## Y2Ti2O5Se2 (space group I4/mmm), pressure: 4 GPa
DFT-HSE06 results
computed smallest direct gap: 1.201 eV

## BC8 Sn
revTPSS results
electronic density of states near the Fermi level (within about 0.2 eV): 0.256 states/eV per atom

## Co3Pt3Cu2 (space group R3m)
DFT-PBE results
electronic density of states near the Fermi level (within about 0.2 eV): 0.768 states/eV per atom
spin polarization near EF: -49.65 %
largest on-site spin moment: 2.004 Bohr magnetons

## InGaAsSb (space group I-4m2)
optB88-vdW results
remark: doubtful: it includes the strain energy of another functional's geometry
enthalpy of formation: -0.14 eV atom⁻¹

## In2GaN2Sb (space group P3m1)
WC results
enthalpy of formation: -0.09 eV atom⁻¹

## CaMnPb2 (space group I4/mmm), lattice parameters set to SrMnPb2 values
DFT-PBEsol results
total magnetic moment per atom: 0.98 μB per atom

## PdCrO2 (space group C2/m)
HSE03 results
largest on-site spin moment: 2.340 Bohr magnetons
experiment: PdCrO2 (R-3m): ordered moment = 2.2 μB (for Cr, at 2 K, by neutron diffraction, on a single crystal)

## La2RuAlO6 (space group P4/mmm)
DFT-PBE results
remark: without LO-TO splitting
top zone-centre optical mode: 720 1/cm

## BaSrZr2S6 (space group P-6m2)
DFT-r2SCAN results
computed band gap Eg: 0.00 eV

## PbTiO3 (space group Pm-3m), lattice parameters set to PbZrO3 values
DFT-r2SCAN results
remark: doubtful
electron band mass: 0.83 mₑ

## delafossite AgAlO2 (space group R-3m)
revPBE results
computed smallest direct gap: 2.970 eV

## CsCl-type TlI (space group Pm-3m)
r2SCAN+rVV10 results
vt (polycrystal): 1.177 km s⁻¹
θD^el: 117.6 K
experiment: TlI (Cmcm): Debye temperature = 103 K (polycrystal, calorimetric, specific heat at 1.7-20 K)

## NbSn3S8 (space group P-6m2), lattice parameters set to NbMo3S8 values
DFT-PBE results
computed band gap Eg: 0.00 eV

## ZnS (space group R3m), under +1.5% shear between [11-20] and [0001]
DFT-PBE results
harmonic average of the effective mass of holes over crystal directions: 0.421 mₑ
strain energy per atom: 0.399 meV atom⁻¹
σ_shear: 0.423 GPa
experiment: unstrained ZnS (phase not stated): hole mass = 0.59 m_e

## Ti2Nb3CrN6 (space group P3m1)
LAK results
electronic density of states near the Fermi level (within about 0.4 eV): 0.372 states/eV per atom
spin polarization near EF: -6.41 %
largest on-site spin moment: 2.589 Bohr magnetons

## Ba2InNbO6 (space group P4/mmm), -1% biaxial strain in the (001) plane
SevenNet-l3i5 (machine-learned potential) results
atomic volume: 14.9 A^3/atom